Benchmark for C10H18MnN4O10 (C2/m)

Volume. Calculations give 8.75 Å³/atom with r²SCAN+U+rVV10. Experiment gives 9.31 Å³/atom (100 K, diffraction).